First-principles data

Within DFT-HSE06, a free-standing 2D crystal of HfSn2S3Se3 is found to have a theoretical electronic band gap of 1.31 eV.
Within DFT-PBEsol, a (010)-oriented surface of Ti2CSi in Pmc21 (4.7 Å thin film) is found to have a theoretical electronic band gap of 0.00 eV.
Within DFT-HSE06, ordered SnS0.25Se1.75 in C2 is found to have a theoretical electronic band gap of 2.26 eV.
ZrTi3S2O6 in C2/m was studied in r2SCAN0, where its theoretical electronic band gap equals 1.98 eV.
Within DFT-r2SCAN, a (11-20)-oriented surface of PbSnSe2 in R-3m (8.7 Å thin film) is found to have a theoretical electronic band gap of 1.18 eV.
Within PBE+D3, BiSbTe3 in P2/m is found to have a theoretical electronic band gap of 0.00 eV.
Within DFT-r2SCAN, a (100)-oriented surface of InGa2Sb3 in I-4m2 (6.6 Å thin film) is found to have a theoretical electronic band gap of 0.24 eV.
Within TASK, ZrSnGeSiO8 in Pm is found to have a theoretical electronic band gap of 3.25 eV.
A free-standing 2D crystal of romarchite (SnO) (2-layer-thick film) was studied in revPBE+D3(BJ), where its theoretical electronic band gap equals 1.02 eV. Experiment gives SnO (P4/nmm) an optical gap of 4.2 eV (nanostructure, 1 layer, electron energy-loss onset).
Within vdW-DF-cx, a thin (11-20)-oriented layer of HfSiC2 (≈10-Å-thick layer, indices in the ordered crystal's lattice basis) is found to have a theoretical electronic band gap of 0.78 eV.
Within PBE0@PBE, a free-standing 2D crystal of α-GeSe in Pnma (1L) is found to have a theoretical electronic band gap of 2.25 eV. Experimentally, GeSe (Pnma) has a band gap of 1.26 eV (nanostructure, 4 layers, diffuse reflectance).
Within HSE06@PBE, the (010) surface of TaNbO5 in P21/m (7.7 Å film) is found to have a theoretical electronic band gap of 4.35 eV.